Computed values

When SnS2 (2H polytype, hexagonal layered, P-3m1) is measured, the band gap is 2.48 eV (single crystal, 0 K, FTIR optical absorption). At the DD-RSH-CAM level, SnS2 (space group I4_1/amd, tetragonal) shows a calculated maximum gap around the Fermi energy of 2.294 eV and a calculated ε(lowest unoccupied) − ε(highest occupied) of 2.294 eV.

At the r²SCAN+rVV10 level, Te on the As site in Co3AsO8 (space group R-3m, rhombohedral) (substituted fraction x = 1/4) shows an energy of substitution of 0.47 eV.

At the DFT (r2SCAN) level, ordered Ba2Sn0.75Ge0.25P2 (space group P1, triclinic) (remark: doubtful) shows a m_h* (harmonic average over directions) of 0.660 mₑ.

At the PBE0 level, Ge6TeS5 (space group Cm, monoclinic) (remark: doubtful) shows a calculated VBM–CBM gap of 1.00 eV.

According to RS-DDH, Be4RbAs3 (space group P4/mmm, tetragonal) has a calculated maximum gap around the Fermi energy of 1.190 eV and a calculated ε(lowest unoccupied) − ε(highest occupied) of 1.190 eV.

Experiment gives undoped In2O3 (cubic, Ia-3) a band gap of 2.8 eV (direct). According to hybrid DFT (HSE06), Hf on the In site (site 1 of 2) in bixbyite In2O3 (substituted fraction x = 1/16) has a calculated maximum gap around the Fermi energy of 2.509 eV and a calculated ε(lowest unoccupied) − ε(highest occupied) of 0.000 eV.

At the r²SCAN+D3(BJ) level, a two-dimensional structure of Sn2Se3 (space group P-3m1, trigonal) (2 ML) shows a cleavage energy of 0.35 J/m^2.

According to DFT-PBEsol, Ti on the Hf site in a sheet of ordered Hf0.5Zr0.5STe (substituted fraction x = 1/6) has an energy of substitution of 0.51 eV.

According to DFT (r2SCAN), Ni substituting for V in VTaO4 (space group I-4m2) (1 in 5) has a lattice parameter along the a axis of 3.894 Å, a unit-cell parameter c of 9.628 Å, an average distance from the impurity site to the 6 nearest atoms of 2.073 Å and a per-atom volume change ΔV/V_0 of 0.247 %.

At the DFT-PBEsol level, the (010) surface of Y2ScZr3N6 (space group C2/m) (14.7 Å film) shows an E_vac − E_F of 2.49 eV.

According to PET-MAD-S 1.6+D3(BJ) (machine-learned potential), ordered ZnSe0.5Te0.5 (space group I-42d, tetragonal) has a formation energy of -0.70 eV/atom.

According to vdW-DF3-opt1, Zr2Ti2C3 (space group C2/m) (remark: doubtful: it includes the strain energy of another functional's geometry) has a formation energy of -0.91 eV/atom.

According to DSH, a neutral Se antisite on the S site in Ga2SSe2 (space group Imm2, orthorhombic) (45-site supercell) has a calculated maximum gap around the Fermi energy of 2.719 eV and a calculated ε(lowest unoccupied) − ε(highest occupied) of 2.719 eV.

At the r²SCAN+SOC level, Y2C3N6 (space group C2/m, monoclinic) shows a calculated maximum gap around the Fermi energy of 2.785 eV and a calculated ε(lowest unoccupied) − ε(highest occupied) of 2.785 eV.

According to r²SCAN+SOC, ZrCuSn (space group P-6m2) has a DOS near E_F (about ±0.4 eV) of 0.419 states/eV per atom.

According to DFT-PBEsol, a neutral Cl-on-In antisite in MgInCl3 (space group Pm-3m) (40-atom cell, from the pure elements) (remark: doubtful: the cell's symmetry or starting geometry may have kept it from a lower structure) has a defect formation energy of 3.19 eV.

At the EAM (force field) level, Cu3AgAl3 (space group P1) shows a bulk modulus B_0 of 115 GPa.

At the DFT-PBEsol level, Pt on the Ir site in IrBa2O6 (space group P6_3mc, hexagonal) (substituted fraction x = 1/4) shows a DOS near E_F (about ±0.4 eV) of 0.611 states/eV per atom.

At the BEEF-vdW level, Pd on the Pt site (site 1 of 2) in TiAl3-type Pt3V (substituted fraction x = 1/24) shows a DOS near E_F (about ±0.4 eV) of 0.935 states/eV per atom, a spin polarisation near the Fermi level of 24.60 %, a net spin magnetic moment per cell of 4.858 Bohr magnetons and a largest local spin magnetic moment μ_spin of 0.733 Bohr magnetons.

At the r²SCAN+rVV10 level, Cd on the Al site (site 1 of 3) in Al4CuPt3Ca2 (space group C222, orthorhombic) (substituted fraction x = 1/12) shows an energy of substitution of 1.18 eV.

According to DFT (r2SCAN), In substituting for Ga in GaAl5 (space group P-3m1) (1 in 4) has a DOS near E_F (about ±0.4 eV) of 0.385 states/eV per atom.

At the r²SCAN+rVV10 level, a neutral Pd antisite on the Bi site in BiPd3Ca2 (space group R-3m, rhombohedral) (24-site supercell) shows a DOS near E_F (about ±0.4 eV) of 0.398 states/eV per atom.

According to HISS, Rh5FeMg4 (space group P4/mmm, tetragonal) has a net magnetic moment μ of 0.48 μB/atom.

In the lab, MgSe (zincblende, F-43m) shows a band gap of 4.0 eV. At the LC-ωPBE level, B1 MgSe shows a calculated maximum gap around the Fermi energy of 7.706 eV and a calculated ε(lowest unoccupied) − ε(highest occupied) of 7.706 eV.